| formula | symmetry | case | lab value | functional | remark | result |
|---|---|---|---|---|---|---|
| Al₂SeS | R3m | - | - | PBE0@PBE | - | calculated minimum direct band gap 3.897 eV |
| Mn2Ir2SnSi | Pmn21 | - | - | PBE | - | heat of formation -0.2 eV per atom |
| Gd2CuO4 | I4/mmm | -0.5% uniaxial strain along [110] | - | PBEsol | - | magnetization M 2.0 μB per atom |
| In₅GaTe₂Se₄ | P3m1 | +1.5% uniaxial strain along [11-20] | - | PBE+D3(BJ) | - | strain energy 1.025 meV atom⁻¹; longitudinal stress in uniaxial tension (+) or compression (−) 0.729 GPa |
| SnSi7C8 | Pm | - | - | PBE | - | calculated minimum direct band gap 1.640 eV |
| Ge5Sn3 | Amm2 | at 5 GPa | - | PBE | - | average volume per atom 26 A^3/atom |
| HfZrCu₂Si₄ | P4mm | +1% biaxial strain in the (001) plane | - | PET-OMat-S (machine-learned potential) | - | strain energy 2.543 meV atom⁻¹; average in-plane stress (tensile positive) 2.591 GPa |
| Li7NbO6 | R3 | +2% biaxial strain in the (0001) plane | - | HSE06@PBE | - | calculated band gap E_g 5.8 eV |
| In2AlGaSb4 | R3m | - | - | PET-OMat-S (machine-learned potential) | - | heat of formation -0.1 eV per atom |
| Ti₃Fe₃Sn₂ | P6̄m2 | on the lattice of Mn3Fe3Sn2 | - | vdW-DF-C09 | - | magnetization M 0.3 μB per atom |
| PbCaTiZrO₆ | F4̄3m | - | - | PBE | - | heat of formation -2.8 eV per atom |
| BaMgHfZrO₆ | I4̄ | - | - | LDA | - | calculated minimum direct band gap 3.779 eV |
| SnGeSc4Te8 | C222 | +3% biaxial strain in the (001) plane | - | PBE | - | strain energy 12.62 meV atom⁻¹; average in-plane stress (tensile positive) 2.162 GPa |
| GeBr4 | P21/c | at 2 GPa | - | HSE06@PBE | - | calculated minimum direct band gap 4.046 eV |
| Mn6IrGe4 | R-3m | - | - | PBE | - | heat of formation 0.0 eV per atom |
| Fe4SbAs | P4mm | - | - | PET-OMat-S (machine-learned potential) | - | heat of formation 0.0 eV per atom |
| SnSi₃O₈ | C2/m | - | - | LDA | - | density 5.281 g/cm^3; mean distance to the closest neighbouring atom 1.798 angstrom; length of lattice vector a 8.508 angstrom; cell length b 5.657 angstrom; unit-cell edge length c 4.326 angstrom; angle β between the conventional lattice vectors a and c 91.58 deg |
| zinc-blende InSb | - | - | shear modulus = 23 GPa (isotropic average), Young's modulus = 61.9 GPa (zincblende, isotropic polycrystal average), C11 = 66.7 GPa (cubic, single crystal), C12 = 36.5 GPa (300 K), C44 = 30.2 GPa (ZnS type, single crystal, adiabatic), Poisson's ratio = 0.298 (isotropic average of measured elastic constants) | PBE | - | G_Hill 19.85 GPa; Young's modulus (Voigt–Reuss–Hill average) 50.60 GPa; c11 55.11 GPa; c12 28.46 GPa; c44 25.94 GPa; Voigt-Reuss-Hill Poisson ratio ν_VRH 0.274 |
| HfSi3C4 | P3m1 | - | - | PBE | doubtful: the cell is unstable against strain in DFT | c11 374.1 GPa; c12 89.78 GPa; c13 72.80 GPa; c33 446.0 GPa; c44 -123.7 GPa |
| PbVO3 | P4mm | no spin | PbVO3 (P4mm): volume = 13.45 Å³/atom (90 K, diffraction) | LDA+U | - | average volume per atom 11 A^3/atom |
| Mg₄GeSiO₈ | F4̄3m | - | - | rigid-ion Morse (force field) | - | G_Hill 89.31 GPa; Young's modulus (Voigt–Reuss–Hill average) 228.9 GPa; c11 272.3 GPa; c12 125.4 GPa; c44 101.8 GPa; Voigt-Reuss-Hill Poisson ratio ν_VRH 0.281 |
| Al4P3As | Amm2 | -1% biaxial strain in the (001) plane | - | GW (G0W0@PBE) | doubtful: the step to a band edge, which was taken from another method's bands, may not hold here | calculated band gap E_g 2.0 eV |
| CdZnSn2O6 | R3 | -0.8% biaxial strain in the (0001) plane | - | PET-OMAD-S (machine-learned potential) | - | average volume per atom 12 A^3/atom |
| RuCo₂ | P3̄m1 | on the lattice of RuIr2 | - | LDA | - | calculated band gap E_g 0.0 eV |
| MgZn₃S₄ | Pm | +1.2% uniaxial strain along [010] | Zn0.75Mg0.25S (alloy, P63mc): band gap = 3.95 eV (film, 300 K, optical transmission) | HSE06@PBE | - | calculated minimum direct band gap 3.550 eV |
| CoPt | Pm3̄m | - | CoPt (tetragonal, P4/mmm): saturation moment per atom = 1.18 μB | r2SCAN | - | magnetization M 1.2 μB per atom |
| NaLi₂CuTiSe₄ | P4̄2m | at 1 GPa | - | PBE | - | average volume per atom 24 A^3/atom |
| LaYLu₂O₆ | Pm | - | - | SCAN | - | calculated band gap E_g 4.0 eV |
| TiN | P63/mmc | - | - | PBEsol | - | N(E) within ~0.4 eV of E_F 0.450 states/eV per atom |
| YLuO₃ | P3m1 | +3.6% biaxial strain in the (0001) plane | - | PBE | - | ε(0) 26 |
| C15 ZrV2 | Fd-3m | - | - | AM05 | - | N(E) within ~0.2 eV of E_F 1.940 states/eV per atom |
| ScAlO₃ | R3m | +2% uniaxial strain along [11-20] | - | PET-MAD-S 1.6 (machine-learned potential) | - | strain energy 2.685 meV atom⁻¹; longitudinal stress in uniaxial tension (+) or compression (−) 4.112 GPa |